Calculated properties

Within DFT-r2SCAN, Na3Li4SrAg2Mg2Te8 [C2/m] is found to have a bulk modulus of 29 GPa.
Within DFT-HSE06, orthorhombic In₂Ba₂O₅ is found to have a theoretical smallest direct gap of 2.29 eV, a theoretical band gap including spin-orbit coupling of 2.29 eV, a theoretical density of 6.36 g cm⁻³ and an energy relative to competing phases of -6 meV/atom. When it is measured, the optical gap is 2.94 eV (at an unstated temperature, by diffuse reflectance spectroscopy, on a polycrystal).
Within the study of a defect (r2SCAN+rVV10, against HSE06's band edges), interstitial Ag in AgWS2I [P2/c] is found to have an energy of formation of the defect with the Fermi energy at the gap centre, in the growth limit that favours it of 0.83 eV and an energy to form the interstitial from its elemental reservoir at a mid-gap Fermi level of 0.83 eV.
Within DD-r2SCANH with spin-orbit coupling, ZnCa₂Ge₂O₇ [P4̄2₁m, tetragonal] is found to have a theoretical band-gap energy of 6.61 eV.
GeSi₃ [P4̄m2, tetragonal] was studied in DFT-HSE06, where its theoretical smallest direct gap equals 1.19 eV.
Within HSEsol, NiZnLa₂O₆ [P2₁/c, monoclinic] is found to have a theoretical band-gap energy of 2.21 eV.
antiperovskite Mn3SnN [Pm-3m] was studied in DFT-r2SCAN, where its E_form equals -0.33 eV/atom.
LuF3 [Pnma] was studied in DFT-r2SCAN, where its magnetic moment per atom equals 0.00 Bohr magnetons per atom.
SnGe₆As [P3̄m1, trigonal] was studied in r2SCAN+rVV10, where its E_form equals 0.00 eV/atom.
Sc9In2N8 [R-3m] (no spin) was studied in r2SCAN+rVV10, where its theoretical density equals 5.02 g cm⁻³, its cohesive energy equals 6.24 eV/atom and its electronic density of states at the Fermi level N(EF) equals 0.192 per eV per atom.
The (021̄) surface plane of Zr₃Ca₂O₈ [P1̄, triclinic] was studied in DFT-r2SCAN, where its r2SCAN energy change on adsorption of H₂ without dissociation equals -0.14 eV.
Rb₂O [R3̄m, rhombohedral] was studied in HSE06+D3, where its theoretical smallest direct gap equals 1.97 eV, its theoretical band gap including spin-orbit coupling equals 1.50 eV, its theoretical density equals 3.48 g cm⁻³ and its energy relative to competing phases equals 101 meV/atom. As measured, Rb2O (cubic, Fm-3m) has a density of 4 g/cm³ (298 K).
The (312) surface plane of B₅AsP₄ [I4̄, tetragonal] was studied in r2SCAN+rVV10, where its surface energy γ equals 2.20 J/m2.
Within DFT-r2SCAN, Fe₄TiScGe₂ [P4/mmm, tetragonal] is found to have a shear modulus of 42 GPa and a Young's modulus E of 113 GPa.
CoNbSi [P6̄2m, hexagonal] was studied in DFT-r2SCAN, where its largest atom-resolved magnetic moment equals 0.96 μB, its saturation magnetization equals 0.00 T, its spin polarization ratio at the Fermi energy (absolute value) equals 0.00 % and its lowest energy among non-FM spin configurations, referenced to FM equals -18 meV per magnetic atom.
V₇TiAl₇BO₂₈ [P1, triclinic] was studied in DFT-HSE06 (remark: the magnetic order is undecided), where its largest atom-resolved magnetic moment equals 1.42 μB, its saturation magnetization equals 0.17 T and its lowest energy among non-FM spin configurations, referenced to FM equals 0.0 meV per magnetic atom.
MnFe3N4 [P-43m] was studied in DFT-r2SCAN, where its magnetic moment per atom equals 0.10 Bohr magnetons per atom.
MgGd₂GeO₆ [P2₁/c, monoclinic] (ion: Cu, by: interstitial, directions: 1) was studied in r2SCAN (on a learned potential's structures, which DFT didn't relax again where its forces were small, with any size correction from that potential's own relaxations), where its migration energy Em of Cu_i along the easiest route equals 0.66 eV.
Within DFT-r2SCAN, the (101̄1) surface plane of W₂Ti₃Si₃O [P6₃/mcm, hexagonal] is found to have a surface energy γ of 2.45 J/m2.
Within DFT-r2SCAN, the (001) surface plane of TaCu₂AgTe₄ [P4̄2m, tetragonal] is found to have an ionisation energy of 4.44 eV.
The (01-13) surface of SrCaN [P3m1] was studied in r2SCAN+rVV10, where its surface energy γ equals 0.66 J/m2.
Within DFT-HSE06, Rh₂ThGe₂ [I4/mmm, tetragonal] is found to have an E_form of -1.09 eV/atom.
Within r2SCAN+rVV10, PtTe [P42/mmc] is found to have a theoretical density of 10.24 g cm⁻³, an energy relative to competing phases of 116 meV/atom, a cohesive energy of 4.56 eV/atom and an electronic density of states at the Fermi level N(EF) of 0.09 per eV per atom.
SrFeO4 [I41/a] was studied in DFT-r2SCAN, where its theoretical density equals 4.18 g cm⁻³ and its cohesive energy equals 4.81 eV/atom.